DFT results

At the TASK level, an atomically thin sheet of Ge2PtSe2Te2 (C2/m, #12) (1 layer thick) shows an ionization potential (IP) of 5.66 eV.

According to HSE06 hybrid DFT, the Vac_Zn (q = 0) defect (next to 10 Zn) in ZrPdZn11 (P-1, #2) (relative to the pure elements, supercell of 26 atoms) (remark: doubtful: it includes the strain energy of another functional's geometry) has an E_form of 0.69 eV.

According to DFT (PBEsol), the Hg_Se (q = 0) defect (next to 1 Mg and 3 Zn) in MgHgZnSe3 (P3m1, #156) (relative to the pure elements, supercell of 24 atoms) has an E_form of 2.94 eV.

At the HSE06 hybrid DFT level, Rh substituting for Si in Ba3SiO5 (I4/mcm) (1 in 4) (remark: doubtful) shows a calculated largest gap near EF of 2.017 eV.

According to r²SCAN+SOC, the Vac_In (q = 0) defect (3-fold site) in BaPtIn5 (P4/mmm, #123) (28-atom supercell) has a density of electronic states g(E) within roughly 0.4 eV on either side of the Fermi level of 0.402 states/eV per atom.

According to DD-RSH-CAM, the Au_Cd defect in Cs4CdZnPb2 (C2/m, #12) (1 in every 4 substituted) has a total spin magnetic moment of the cell of 1 μB and a largest local magnetic moment (spin contribution) of 0.107 μB.

At the r2SCAN meta-GGA level, a neutral Au-on-Sn antisite in Zr6AuSn2 (P31m) (27-atom cell, from the pure elements) shows an E_form of 1.00 eV.

At the r2SCAN meta-GGA level, the Mg_In (q = 0) defect in Mg5In (Cmmm, #65) (36-atom supercell) shows a density of electronic states g(E) within roughly 0.4 eV on either side of the Fermi level of 0.415 states/eV per atom.

According to HSE06 hybrid DFT, the Vac_Al (q = 0) defect (site 2 of 4) in TiAg2Al9 (P4/mmm, #123) (48-atom supercell) has a density of electronic states g(E) within roughly 0.4 eV on either side of the Fermi level of 0.340 states/eV per atom.

According to HSE06 hybrid DFT, the O_Si defect in C40 CrSi2 (1 in every 18 substituted) has a calculated largest gap near EF of 0.500 eV and a calculated HOMO-LUMO gap of 0.349 eV. Experimentally, undoped CrSi2 (P6222) has a band gap of 0.35 eV.

At the MACE-MPA-0 (machine-learned potential) level, a neutral In vacancy in a sheet of InNbO3 (30-atom cell, from the pure elements) shows an E_form of 0.84 eV.

According to DFT (PBEsol), Hf6Ni2CO (C2/m, #12) has a bulk modulus B of 175 GPa.

According to MACE-MPA-0 (machine-learned potential), a (100)-oriented surface of BaIrGe (P4/nmm, #129) (thickness t = 10.5 Å) has an E_surf of 0.61 J/m2.

According to vdW-DF2, the Bi_Te defect (next to 1 Ti and 2 Zr) in a sheet of Zr3TiTe8 (1 in every 24 substituted) (remark: doubtful: it includes the strain energy of another functional's geometry) has an energy of substitution of 1.55 eV.

At the DFT-LDA level, a (100)-oriented surface of Zn2NI (Pnma, #62) (thickness t = 9.5 Å) shows an ionization potential (IP) of 6.07 eV.

According to HSE06 hybrid DFT, a neutral Sr vacancy (11-fold site) in Sr6SiSn2 (P31m) (27-atom cell) has a calculated HOMO-LUMO gap of 0.000 eV.

According to HSE06 hybrid DFT, the (010) surface of CaYCuTe3 (P21/m) (8.4 Å film) has a mean nearest-neighbour (NN) spacing of 2.768 Å, a film thickness measured between the outermost atomic centers of 7.993 Å and a shortest interatomic contact of 2.522 Å.

At the r²SCAN+D4 level, the (100) surface of FrAuI2Cl (I4/mmm) (16.2 Å film) (remark: doubtful: it includes the strain energy of another functional's geometry) shows an E_surf of 0.18 J/m2.

At the SG4 level, a neutral Zn-on-Au antisite in Y2AuZn (Fm-3m) (32-atom cell) shows a density of electronic states g(E) within roughly 0.4 eV on either side of the Fermi level of 0.783 states/eV per atom.

According to HSE06 hybrid DFT, Ti2In (Cmcm, #63) has a calculated band gap Eg of 0.00 eV.

According to DFT (PBEsol), the (10-10) surface of Fe2Co2PtNi (P-3m1) (14.0 Å film) has a mean nearest-neighbour (NN) spacing of 2.369 Å, a film thickness measured between the outermost atomic centers of 12.63 Å and a shortest interatomic contact of 2.244 Å.

At the DFT (PBEsol) level, the (110) surface of Hg2SeTe (Pmn21) (8.0 Å film) shows an E_vac − E_CBM of 4.30 eV.

At the r2SCAN meta-GGA level, the Y_La defect (next to 3 S and 3 Se) in La8AsSe4S3 (R-3m, #166) (1 in every 16 substituted) shows a unit-cell parameter a of 8.489 Å, an average distance from the impurity site to the 6 nearest atoms of 2.908 Å and a lattice volume change on a per-atom basis of -0.987 %.

According to PBEsol+SOC, a (11-20)-oriented surface of FePd3 (R-3m, #166) (thickness t = 5.4 Å) has a density of electronic states g(E) within roughly 0.2 eV on either side of the Fermi level of 1.216 states/eV per atom, a largest local magnetic moment (spin contribution) of 3.181 μB and a max. abs. orbital moment on a single atom of 0.070 μB.